{"compound": "MoN2Nb", "space_group": "P63/mmc, #194", "method": "PET-MAD-S 1.6 (machine-learned potential)", "volume per atom [Å3/atom]": 10.5}
{"compound": "BaWN3", "space_group": "C2/m", "method": "PBEsol", "volume per atom [Å3/atom]": 16.6}
{"compound": "AsK5LiSb", "space_group": "R3m, #160", "method": "optB86b-vdW", "volume per atom [Å3/atom]": 34.5}
{"compound": "PtNi8", "space_group": "I4/mmm", "method": "MEAM (force field)", "volume per atom [Å3/atom]": 11.4}
{"compound": "K4Ag2Au2Se3S", "space_group": "Imm2", "method": "MACE-MPA-0 (machine-learned potential)", "volume per atom [Å3/atom]": 28.2}
{"compound": "zinc selenide (ZnSe)", "space_group": "P42/mnm, #136", "measured": "ZnSe (F-43m): volume 22.76 Å³/atom (diffraction)", "method": "r²SCAN", "volume per atom [Å3/atom]": 23.9}
{"compound": "Y8P4Te3Se", "space_group": "Imm2", "method": "r²SCAN", "volume per atom [Å3/atom]": 25.4}
{"compound": "Au12InSi", "space_group": "R-3, #148", "method": "r²SCAN", "remark": "doubtful: it relaxed to a cell whose proportions differ from the given one's by over 8%", "volume per atom [Å3/atom]": 18.2}
{"compound": "Al2MgSi2Sr", "space_group": "P-3m1, #164", "method": "PBEsol", "volume per atom [Å3/atom]": 20.1}
{"compound": "Ge2LaPt", "space_group": "Cmcm, #63", "method": "PBEsol", "volume per atom [Å3/atom]": 20.7}
{"compound": "F2HfO6P2", "space_group": "P-3m1, #164", "method": "SevenNet-l3i5+D3(BJ) (machine-learned potential)", "volume per atom [Å3/atom]": 14.1}
{"compound": "I6Na2U", "space_group": "R-3, #148", "method": "r²SCAN+D3(BJ)", "remark": "doubtful: the run may have ended in a false, metastable or unconverged electronic or spin state", "volume per atom [Å3/atom]": 40.0}